Calculated properties

Within r²SCAN, V4CN3 (P3m1) (-2.25% uniaxial strain along [11-20], other dimensions held) is found to have a computed energy gap of 0.00 eV.
MoCo3Ge4 (R3) was studied in GGA-PBEsol, where its average DOS within approximately ±0.2 eV of the Fermi level equals 0.832 states/eV per atom, its degree of spin polarisation around EF equals -9.12 % and its largest local magnetic moment (spin contribution) equals 0.149 μ_B.
Zr3Ti4N7 (R3m) (ε_[0001] = -1.5%, uniaxial) was studied in MACE-MPA-0 (machine-learned potential), where its energy relative to the unstrained structure equals 2.435 meV/atom and its uniaxial stress σ (positive in tension) equals -4.834 GPa.
Within SevenNet-l3i5 (machine-learned potential), Ge3Sn (P-3m1) (+1.6% biaxial strain in the (0001) plane, other dimensions held) (remark: without LO-TO splitting) is found to have a top zone-centre optical mode of 218 cm⁻¹.
Within GGA-PBEsol, B-tantala is found to have a cell volume per atom of 12.0 Å³/atom. Experimentally, Ta2O5 (Pmmm) has a volume of 12.73 Å³/atom (diffraction).
Within AM05, CsCl-type MgPd (Pm-3m) is found to have an average DOS within approximately ±0.2 eV of the Fermi level of 0.412 states/eV per atom.
Bi7Sb (R3m) (ε_[0001] = -2%, uniaxial) was studied in GGA-PBE, where its energy relative to the unstrained structure equals 1.132 meV/atom and its uniaxial stress σ (positive in tension) equals -0.505 GPa.
N-phase sodium niobium oxide was studied in r²SCAN, where its transverse acoustic velocity vT in polycrystalline form equals 3.392 km/s and its Debye temperature from elastic constants equals 493.6 K.
Li2CrSe2 (P-4m2) was studied in SevenNet-0 (machine-learned potential) (remark: without LO-TO splitting), where its top zone-centre optical mode equals 297 cm⁻¹.
Ti2VCN2 (C2) (ordered C2 structure) was studied in r²SCAN, where its average DOS within approximately ±0.4 eV of the Fermi level equals 0.343 states/eV per atom.
cubic cesium silver antimony bromide was studied in PET-OMat-S (machine-learned potential), where its incompressibility equals 23 GPa.
indium(III) phosphide (InP) (biaxially strained by -1.5% in the (001) plane) was studied in DFT-LDA, where its energy relative to the unstrained structure equals 3.396 meV/atom and its average in-plane stress (tensile positive) equals -1.478 GPa.
Within PBE0@PBE, Mg3Zn5SSe7 (Pm) (biaxially strained by +3% in the (010) plane) is found to have a computed Eg (direct) of 2.923 eV.
Within GGA-PBEsol, MgSnCSe (R3m) (ε_[11-20] = -1.6%, uniaxial) is found to have a lowest zone-center optical phonon frequency (negative if imaginary) of 91.50 cm⁻¹.
Within GGA-PBEsol, ZrVC2 (P4/mmm) (same cell size and shape as ZrTaC2) (remark: doubtful) is found to have a c-axis resistivity–mean free path product of 8.425 10⁻¹⁶ Ω m².
Within PBE+D3(BJ), ordered In0.25Ga0.75N (P3m1) (ε_[0001] = -1%, uniaxial) is found to have a CBM effective mass of 0.12 m₀.